First-principles data

With r2SCAN+U, we obtain for Sr₂FeB₂O₆ in C2/m, monoclinic a mean Bader charge (Sr) of 1.64 e, a mean Bader charge (Fe) of 1.50 e, a mean Bader charge (B) of 2.39 e and a mean Bader charge (O) of -1.59 e.
With r2SCAN meta-GGA, we obtain for In₅Y₄Ca in P4/mmm, tetragonal a theoretical band gap of 0.00 eV.
Calculations on Pa₃Ce₃LiS₈ in R3̄m, rhombohedral with r2SCAN meta-GGA yield a field gradient Vzz (Li) of 0.00 ×10²¹ V/m².
With r2SCAN meta-GGA, we obtain for Al₃Zr₅P in P6₃/mcm, hexagonal a shear modulus of 65.1 GPa, a Young's modulus of 163 GPa, a Poisson ratio of 0.25, a density of 5.26 g/cm³, a hydrostatic bulk modulus of 106 GPa and a universal anisotropy index of 0.35.
Calculations on Zn₅Pd₂Ir in I4/mmm, tetragonal with r2SCAN meta-GGA yield a states at Fermi level with spin-orbit coupling of 0.25 per eV per atom.
With r2SCAN+rVV10, we obtain for Bi₂SrS₄ in R3̄m, rhombohedral an electron density of states mass of 0.79 m_e, an effective density of conduction states at 300 K of 1.8e+19 per cm³, a distance to the next conduction band of 0.24 eV, a hole mass of 1.3 m_e, a hole density of states mass of 1.4 m_e and an effective density of valence states at 300 K of 4.2e+19 per cm³.
Calculations on Li4FeW2SbO12 in P1 with r2SCAN+U yield an electron density of states mass of 0.87 m_e, an effective density of conduction states at 300 K of 2e+19 per cm³, a distance to the next conduction band of its spin of 0.22 eV, a hole mass of 4.5 m_e, a hole density of states mass of 7.1 m_e and an effective density of valence states at 300 K of 4.8e+20 per cm³.
With r2SCAN meta-GGA, we obtain for ZrHf₂Ba₃O₉ in P3̄m1, trigonal a bulk over shear modulus of 1.59, a longitudinal sound speed of 6.40 km/s, a transverse sound speed of 3.75 km/s, a mean sound speed of 4.15 km/s, a Debye temperature of 505 K and a minimum lattice thermal conductivity of 1.3 W/(m K).
Calculations on Ir₄LaCaSi₄ in P4/mmm, tetragonal with r2SCAN meta-GGA (remark: metallic, and in good metals electrons carry most of the heat) yield a bulk over shear modulus of 1.49, a longitudinal sound speed of 5.33 km/s, a transverse sound speed of 3.17 km/s, a mean sound speed of 3.51 km/s, a Debye temperature of 405 K and a minimum lattice thermal conductivity of 0.98 W/(m K).
Calculations on Y2Ni3Ge in R-3m with r2SCAN meta-GGA yield an electrons per atom (filled shells, Y 4d) of 2.3, a band centre from the Fermi level (filled shells, Y 4d) of -2.47 eV, an electrons per atom (filled shells, Ni 3d) of 8.8, a band centre from the Fermi level (filled shells, Ni 3d) of -2.01 eV, an electrons per atom (filled shells, Ge 4s) of 1.4 and a band centre from the Fermi level (filled shells, Ge 4s) of -9.42 eV.
With r2SCAN meta-GGA, we obtain for ordered ScTe₀.₅Se₀.₅ in P6₃/mmc, hexagonal a bulk modulus of 79 GPa.
With r2SCAN meta-GGA, we obtain for Co₂Ba₂Ge₂N in P1̄, triclinic a resistivity times mean free path along worst axis of 97.4 ×10⁻¹⁶ Ω m².
With r2SCAN+rVV10, we obtain for CsTl3Br8 in P-3m1 a mean Bader basin volume (Cs) of 42.4 Å³, a mean Bader basin volume (Tl) of 27.3 Å³ and a mean Bader basin volume (Br) of 43.6 Å³.
With r2SCAN meta-GGA, we obtain for lanthanum yttrium oxide (LaYO₃) in Imma, orthorhombic an electron density of states mass of 1.1 m_e, an effective density of conduction states at 300 K of 3e+19 per cm³, a distance to the next conduction band of 0.44 eV, a hole mass of 1.5 m_e, a hole density of states mass of 1.6 m_e and an effective density of valence states at 300 K of 5.1e+19 per cm³.
Calculations on Pt₆NbTi₅ in Cmmm, orthorhombic with r2SCAN meta-GGA yield a volume of 15.5 Å³ per atom.
Calculations on C₄H₄N₄Cl₂ in P2₁/c, monoclinic with r2SCAN+rVV10 yield an elastic constant (C46) of -0.6 GPa.
With r2SCAN meta-GGA, we obtain for NaCm₃SiS₇ in P6₃, hexagonal a mean Bader basin volume (Na) of 7.5 Å³, a mean Bader basin volume (Cm) of 19.5 Å³, a mean Bader basin volume (Si) of 5.4 Å³ and a mean Bader basin volume (S) of 26.5 Å³.
Calculations on CuGaRhO4 in Imma with r2SCAN+U yield a field gradient Vzz (Cu) of -22.1 ×10²¹ V/m², a field gradient's asymmetry (Cu) of 0.17, a quadrupole coupling size (Cu) of 118 MHz, a highest NQR line (Cu) of 59.1 MHz, a field gradient Vzz (Ga) of 3.67 ×10²¹ V/m² and a field gradient's asymmetry (Ga) of 0.45.
Calculations on AlMg₆Ca in Amm2, orthorhombic with r2SCAN meta-GGA yield a reflectance (450 nm) of 81 %, a reflectance (550 nm) of 85 %, a reflectance (633 nm) of 85 % and a reflectance (650 nm) of 85 %.
Calculations on IrP3O9 in Cc with r2SCAN meta-GGA yield a gap slope with pressure of 66.9 meV/GPa, a theoretical gap slope with log volume of -4.64 eV, a theoretical least direct gap slope with log volume of -3.06 eV and a hydrostatic bulk modulus of 69.4 GPa.
Calculations on Pt₇Cr in Fm3̄m, cubic with r2SCAN meta-GGA yield a bulk modulus of 251 GPa.
With r2SCAN meta-GGA, we obtain for BaReH9 in P63/mmc a gap slope with pressure of -38.9 meV/GPa, a theoretical gap slope with log volume of 1.30 eV, a theoretical least direct gap slope with log volume of 1.30 eV and a hydrostatic bulk modulus of 33.5 GPa. Experimentally, it has a bulk modulus of 23.9 GPa (powder, X-ray diffraction in a diamond anvil cell to 33 GPa).
With r2SCAN meta-GGA, we obtain for Al₅Y₄Ca in P4/mmm, tetragonal an elastic constant (C11) of 77.6 GPa, an elastic constant (C12) of 48.2 GPa, an elastic constant (C13) of 50.2 GPa, an elastic constant (C33) of 76.3 GPa, an elastic constant (C44) of 67.5 GPa and an elastic constant (C66) of 68.9 GPa.
With r2SCAN meta-GGA, we obtain for Li4Sc3AlSe8 in R-3m a formation energy of -1.65 eV per atom.